Simulation summary

We ran PET-OMat-S (machine-learned potential) on La4CoPd3Ge4N4 (space group I-42m) and found that its transverse wave speed c<sub>T</sub> in a polycrystalline solid is 2.592 km s⁻¹ and its Debye temperature from elastic constants is 333.4 K.
We ran SOGGA on LuLiS<sub>2</sub> (space group R-3m, no. 166) and found that its calculated electronic band gap is 1.6 eV.
When V4Ni5 (space group I4/mmm) is calculated with HISS, the DOS within ~0.4 eV of E<sub>F</sub> is 0.687 states/eV per atom.
We ran r2SCAN on a neutral Al vacancy (V<sub>Al</sub>) (site 1 of 3) in Al<sub>4</sub>Zn<sub>3</sub>MgBa<sub>2</sub> (space group P-4m2, no. 115) (30-atom simulation cell) and found that its average displacement of first-nearest-neighbor atoms away from the defect site is 0.061 Å and its maximum displacement of a host atom from its unrelaxed position is 0.215 Å.
We ran HSE06 on the (100) surface of Ag3Zn4Al4 (space group P-1) (4.7 Å film) and found that its calculated electronic band gap is 0.0 eV.
When In<sub>2</sub>Cu<sub>7</sub>FeMg<sub>2</sub> (space group P2<sub>1</sub>, no. 4) (middle impurity pair) is calculated with PBEsol (remark: doubtful), the energy of the pair relative to the two isolated defects is -0.076 eV.
We ran PBEsol on a neutral Ca vacancy (V<sub>Ca</sub>) (next to 1 Al, 6 Ca and 7 Mg) in AlMg<sub>5</sub>Ca<sub>6</sub> (space group C2/m, no. 12) (24-atom cell, chemical potentials of the pure elements) and found that its ΔE<sub>f</sub> is 1.1 eV.
When a Sb-on-Ge substitution (Sb<sub>Ge</sub>) in ZrSr<sub>2</sub>GeO<sub>6</sub> (space group Fm-3m, no. 225) (1-in-4 replacement) is calculated with vdW-DF2, the calculated max. energy gap near E<sub>F</sub> is 2.226 eV and the calculated HOMO-LUMO gap is 0.000 eV.
When a neutral vanadium antisite on the Hf site in Ga<sub>4</sub>V<sub>2</sub>Hf (space group I4/mmm, no. 139) (28-atom cell, chemical potentials of the pure elements) is calculated with HSE06 (remark: doubtful: it includes the strain energy of another functional's geometry), the ΔE<sub>f</sub> is 0.7 eV.
We ran HISS on a neutral S vacancy (V<sub>S</sub>) (site 2 of 5) in a sheet of Mo<sub>2</sub>WS<sub>5</sub>Te (27-atom simulation cell) (remark: doubtful) and found that its electron affinity χ is 3.9 eV.
We ran HSE06 on the (101) surface of Ag3Cu (space group P4/nmm) (8.4 Å film) and found that its DOS within ~0.2 eV of E<sub>F</sub> is 0.280 states/eV per atom.
We ran r2SCAN on MoHfO<sub>5</sub> (space group Pm, no. 6) and found that its avg. distance from Mo to its 6 NNs is 1.974 Å.
When a neutral Ga antisite on the Zn site (Ga<sub>Zn</sub>) in Ga<sub>5</sub>ZnSc (space group P4/mmm, no. 123) (28-atom simulation cell) is calculated with HSE06, the DOS within ~0.4 eV of E<sub>F</sub> is 0.306 states/eV per atom.
We ran HSE06 on the (110) surface of GaVO4 (space group Cmcm) (4.6 Å film) and found that its calculated minimum vertical band gap is 4.027 eV.
When a Sb-on-Se substitution (Sb<sub>Se</sub>) (next to 2 Mo and 1 W) in a sheet of MoWS<sub>2</sub>Se<sub>2</sub> (1-in-12 replacement) is calculated with LDA (remark: doubtful), the work function Φ is 6.1 eV.
When Bi substituting for Te in Hf4S7Te (space group Pm) (1 in 4) is calculated with r2SCAN+D3(BJ), the a-axis lattice constant is 6.363 Å, the lattice constant b is 3.628 Å, the lattice parameter c is 12.32 Å, the ⟨d<sub>NN</sub>⟩ (dopant site, 3-fold coordination) is 3.043 Å and the relative change in mean atomic volume is 0.182 %.
We ran PBEsol on a (110) slab of GaIr<sub>2</sub>W (space group P4/mmm, no. 123) (4.0 Å thick) and found that its work function Φ is 4.9 eV.
We ran v2-sregTM on a neutral Pt vacancy (V<sub>Pt</sub>) in Al<sub>2</sub>Cu<sub>2</sub>PtRhTi<sub>2</sub> (space group P-4m2, no. 115) (32-atom simulation cell) and found that its DOS within ~0.4 eV of E<sub>F</sub> is 0.616 states/eV per atom.
When Ga<sub>4</sub>PBi<sub>2</sub>Sb (space group P-42m, no. 111) is calculated with PBEsol, the DOS within ~0.4 eV of E<sub>F</sub> is 0.097 states/eV per atom, the Voigt–Reuss–Hill shear modulus is 26.75 GPa, the E<sub>Hill</sub> is 68.37 GPa, the highest Γ-point phonon frequency of the simulation cell is 294.1 cm-1, the alloy formation enthalpy from the P-43m parent compounds Ga<sub>4</sub>PBi<sub>3</sub> and Ga<sub>4</sub>PSb<sub>3</sub> is 4.425 meV atom⁻¹ and the Poisson's ratio ν<sub>H</sub> in the Hill approximation is 0.278.
We ran r2SCAN on Co<sub>3</sub>FeB<sub>4</sub> (space group Pm, no. 6) and found that its E<sub>form</sub> is -0.3 eV atom⁻¹.
When a Mg-on-Pt substitution (Mg<sub>Pt</sub>) in L1₁-ordered CuPt (1-in-16 replacement) is calculated with r2SCAN, the a-axis lattice constant is 2.726 Å, the lattice parameter c is 12.72 Å, the ⟨d<sub>NN</sub>⟩ (dopant site, 12-fold coordination) is 2.685 Å and the relative change in mean atomic volume is 0.188 %.
When a neutral Mo vacancy (V<sub>Mo</sub>) (next to 6 Te) in Mo<sub>3</sub>WS<sub>4</sub>Se<sub>2</sub>Te<sub>2</sub> (space group P3m1, no. 156) (36-atom simulation cell) is calculated with HSE06+D3(BJ), the calculated HOMO-LUMO gap is 0.000 eV.
When a 2D sheet of ZnSr<sub>2</sub>O<sub>2</sub>I<sub>2</sub> (space group I4/mmm, no. 139) (number of layers: 2) is calculated with rVV10, the cleavage energy E<sub>cl</sub> is 0.3 J m-2.
When neutral interstitial K (K<sub>i</sub>) in SnKBr<sub>3</sub> (space group Cmcm, no. 63) (30-atom simulation cell) is calculated with r2SCAN, the maximum displacement of a host atom from its unrelaxed position is 0.477 Å.
We ran SG4 on wolframite-type TaGaO<sub>4</sub> and found that its calculated electronic band gap is 3.5 eV. In the lab, TaGaO4 (P2/c) shows a band gap of 4.61 eV (powder, diffuse reflectance).
We ran HSE12s on a Hf-on-Sc substitution (Hf<sub>Sc</sub>) (next to 4 Au and 4 Cu) in CuAu<sub>2</sub>Sc<sub>3</sub> (space group P-3m1, no. 164) (16.7% Hf doping) and found that its DOS within ~0.4 eV of E<sub>F</sub> is 0.519 states/eV per atom.
We ran r2SCAN on a (110) slab of B2 AuSc (19.0 Å thick) and found that its DOS within ~0.2 eV of E<sub>F</sub> is 0.730 states/eV per atom.
When Hf2Si (space group I4/mcm) is calculated with r2SCAN+SOC, the DOS within ~0.4 eV of E<sub>F</sub> is 0.414 states/eV per atom.
When a (10-10) slab of Ga<sub>3</sub>NiSc<sub>3</sub>Ge<sub>2</sub> (space group P-62m, no. 189) (22.9 Å thick) is calculated with r2SCAN, the work function Φ is 3.5 eV.
We ran HSE06+D3(BJ) on a 2D sheet of ReWTaS<sub>6</sub> (space group Cm, no. 8) (layer count 1) and found that its calculated minimum vertical band gap is 1.903 eV.
We ran PET-OMat-S (machine-learned potential) on MgPb5Cu4In4 (space group C2/m) and found that its highest Γ-point phonon frequency of the simulation cell is 208.3 cm-1.
When a (10-10) slab of In<sub>3</sub>AuCa<sub>3</sub>Ge<sub>2</sub> (space group P-62m, no. 189) (6.3 Å thick) is calculated with PBEsol, the DOS within ~0.2 eV of E<sub>F</sub> is 0.841 states/eV per atom.